DFT results

At the PET-OMat-S (machine-learned potential) level, Cr at the vanadium position (Cr_V) in MgCu2-type V2Zr (1 in 16) shows a substitution energy of -0.2 eV. According to r²SCAN+rVV10, As at the Se position (As_Se) in PtS7SeSn3 (R3m, no. 160) (1 in 4) has a net spin moment of the cell of 1 μB and a largest spin moment on one atom of 0.328 μB. According to r2SCAN meta-GGA, an ε-AuSn2(100) slab (7.1 Å film) (remark: doubtful: it includes the strain energy of another functional's geometry) has a surface energy of 0.6 J/m2. According to DFT (PBEsol), a neutral N-site vacancy (V_N) (4-fold site) in BiN2STa (P-6m2, no. 187) (30-atom cell, from the pure elements) has a formation energy of 0.4 eV. At the vdW-DF-C09 level, P at the O position (P_O) in monteponite (CdO) (1 in 16) (remark: doubtful: it includes the strain energy of another functional's geometry) shows a substitution energy of 4.6 eV. At the DFT (PBE) level, a neutral Zn-site vacancy (V_Zn) (next to 1 Se and 3 Te) in SeTeZn2 (P3m1, no. 156) (36-atom cell) shows a mean outward shift of the defect site's first shell of neighbours of -0.208 Å and a largest shift of a host atom of 0.238 Å. At the HSEsol level, a neutral I vacancy (site 2 of 2) in ZnI2O6 (P3) (27-atom cell) (remark: doubtful) shows a calculated widest gap near the Fermi level of 1.565 eV. In experiments on undoped ZnI2O6 (P21), the band gap is 3.9 eV (powder, optical absorption edge). According to DFT (PBEsol), a neutral O-site vacancy (V_O) in rutile CrO2 (24-atom cell) has a density of states within about 0.4 eV of the Fermi level of 0.359 states/eV per atom, a spin polarisation near the Fermi level of 95.19 %, a net spin moment of the cell of 18 μB and a largest spin moment on one atom of 1.808 μB. According to DFT (PBE), the (11-20) surface of Ga2CO (R3m) (6.6 Å film) (remark: doubtful: it includes the strain energy of another functional's geometry) has a surface energy of 1.2 J/m2. At the DFT (PBE) level, a neutral C vacancy (next to 1 Ga and 3 Nb) in GaNbC2 (P63mc) (32-atom cell) shows a calculated gap between filled and empty levels of 0.000 eV. According to PET-OMat-S (machine-learned potential), Co3Ni2Si10 (R-3m) has a bulk modulus of 158 GPa. At the PBE0@PBE level, AlGa2Li3S6 (C2/m, no. 12) shows a calculated band gap of 3.1 eV.